Simulation summary

Task: estimate the PBEsol+DMFT result for Nb2W5 [R-3m].
Answer: calculated electronic band gap 0.00 eV

Task: estimate the HSE06 result for CdHg$_3$S$_3$Te [R3m, No. 160].
Answer: calculated electronic band gap 0.52 eV

Task: estimate the SOGGA11-X result for MgHg6Te7 [R3m].
Answer: calculated electronic band gap 1.49 eV

Task: estimate the vdW-DF-cx result for HgZnSe$_2$ [Pm, No. 6] (remark: doubtful: the gap is so narrow that the bands may be crossed or inverted).
Answer: calculated electronic band gap 0.13 eV

Task: estimate the M06-SX result for BaIrPtO$_6$ [P312, No. 149] (+1% (0001) biaxial strain, out-of-plane dimension fixed).
Answer: calculated electronic band gap 1.48 eV

Q: What does HSE06 give for CsNaOsO$_4$ [I$\bar{4}$, No. 82]?
A: The calculated electronic band gap is 2.40 eV.

Task: estimate the PBEsol result for Ta$_3$CP [Cmcm, No. 63] (fixed V$_3$CP cell).
Answer: calculated electronic band gap 0.00 eV

Task: estimate the BEEF-vdW result for Mo$_3$CrAl$_2$C$_2$ [P3m1, No. 156].
Answer: calculated electronic band gap 0.00 eV

Task: estimate the r2SCAN+D4 result for C$_{16}$H$_{28}$CuN$_2$O$_2$ [C2/c, No. 15] (-2.25% (100) biaxial strain, out-of-plane dimension fixed).
Answer: calculated electronic band gap 1.24 eV

Task: estimate the HSE06+D3(BJ) result for AsS$_2$ [R$\bar{3}$m, No. 166].
Answer: calculated electronic band gap 0.00 eV

Task: estimate the r2SCAN+SOC result for CoPtIr$_2$Ge$_2$Si$_6$ [Pm, No. 6] (biaxial ε$_∥$ = -2%, (001) plane).
Answer: calculated electronic band gap 0.00 eV

Q: What does HSE06 give for YSiO [R$\bar{3}$m, No. 166]?
A: The calculated electronic band gap is 1.16 eV.

Task: estimate the r2SCAN result for Mg$_3$CdHf$_4$Pt$_6$ [Pm, No. 6].
Answer: calculated electronic band gap 0.00 eV

Task: estimate the SOGGA11 result for BaGe2As2 [P42mc] (+3% shear strain between [001] and [100]) (remark: doubtful: the gap is so narrow that the bands may be crossed or inverted).
Answer: calculated electronic band gap 0.10 eV

Q: What does SOGGA give for η-AuSn4 [Ccce] (+6.75% shear strain between [100] and [010])?
A: The calculated electronic band gap is 0.00 eV.

Q: What does LDA give for In$_4$CO$_4$ [Cmc2$_1$, No. 36]?
A: The calculated electronic band gap is 1.07 eV.

Q: What does HSE06 give for Ti$_2$Mo$_2$C$_3$ [R$\bar{3}$m, No. 166] (fixed Zr$_2$Mo$_2$C$_3$ cell)?
A: The calculated electronic band gap is 0.00 eV.

Q: What does OFR2 give for Ru$_2$IrCo$_3$Ni$_2$ [Pmmm, No. 47] (biaxial ε$_∥$ = +1.5%, (001) plane)?
A: The calculated electronic band gap is 0.00 eV.

Q: What does HSE06 give for SrNiSb$_2$O$_6$ [R3, No. 146]?
A: The calculated electronic band gap is 3.41 eV.

Q: What does r2SCAN give for La$_5$As$_4$Bi [I4/mmm, No. 139] (under uniaxial strain of -2% in the [110] direction)?
A: The calculated electronic band gap is 0.00 eV.

Task: estimate the PBEsol result for BaCrS$_2$ [P4/nmm, No. 129] (biaxial ε$_∥$ = +3%, (001) plane).
Answer: calculated electronic band gap 0.00 eV

Q: What does r2SCAN+D3(BJ) give for Al$_2$GeSe [I$\bar{4}$2d, No. 122] (biaxial ε$_∥$ = -0.8%, (001) plane)?
A: The calculated electronic band gap is 1.46 eV.

Task: estimate the HSE06+D3 result for Hf2TiSe6 [C2/m] (-1% uniaxial strain along [010]).
Answer: calculated electronic band gap 0.59 eV

Q: What does GLLB-SC give for β-InSe (pressure: 2 GPa)?
A: The calculated electronic band gap is 1.08 eV.
In experiments on InSe (P63/mmc) at ambient pressure, the band gap is 1.34 eV (12 K, photoluminescence).

Q: What does HSE06 give for Na$_2$LiCa$_6$N$_3$Se$_3$ [C2/m, No. 12]?
A: The calculated electronic band gap is 1.79 eV.

Task: estimate the MS-B86bl result for Sr6In2O [Fm-3m].
Answer: calculated electronic band gap 0.00 eV

Task: estimate the HSE06 result for Ba2HfNbO6 [Fm-3m] (+3% biaxial strain in the (111) plane).
Answer: calculated electronic band gap 0.00 eV

Q: What does HSE06 give for chalcopyrite CuGaS$_2$ (+1.5% uniaxial deformation along [100], cell otherwise fixed)?
A: The calculated electronic band gap is 2.13 eV.
When unstrained CuGaS2 (chalcopyrite, I-42d) is measured, the band gap is 2.4 eV.

Task: estimate the B3LYP result for NaFeAlH$_6$ [P312, No. 149] (biaxial ε$_∥$ = -0.75%, (0001) plane).
Answer: calculated electronic band gap 3.55 eV

Q: What does HSEsol give for Cd$_6$S$_2$SeTe$_3$ [P3m1, No. 156] (biaxial ε$_∥$ = -2.4%, (10$\bar{1}$0) plane)?
A: The calculated electronic band gap is 0.69 eV.

Q: What does B3PW91 give for In$_3$IrO$_6$ [R$\bar{3}$, No. 148]?
A: The calculated electronic band gap is 1.51 eV.

Q: What does B1WC give for BaCoSe$_2$O$_8$ [R$\bar{3}$, No. 148] (↑↑↓ spin order)?
A: The calculated electronic band gap is 3.36 eV.